Computed values

formula & symmetry & system & method & result & experiment \\
\hline
Cd$_{7}$SnS$_{4}$Se$_{4}$ & Cmmm & - & DFT (r2SCAN) & calculated band-gap energy 0.00 eV & - \\
strontium & C2/m & - & rev-vdW-DF2 & cell volume per atom 55.1 Å^3/atom & Sr (Fm-3m): volume 56.32 Å³/atom (diffraction) \\
alpha-quartz silicon(IV) oxide & P3$_{2}$21 & +2.25% uniaxial strain along [0001] & DFT (PBEsol) & total (electronic + ionic) dielectric constant 4.6 & unstrained SiO2 (quartz, P3121): static permittivity 4.5 (approximate) \\
α-NaAlO2 & R-3m & +0.5% uniaxial strain along [1-100] & DFT (PBE) & energy difference ΔE with respect to the unstrained lattice 0.178 meV atom⁻¹; applied uniaxial stress (σ > 0 for tension) 1.400 GPa & - \\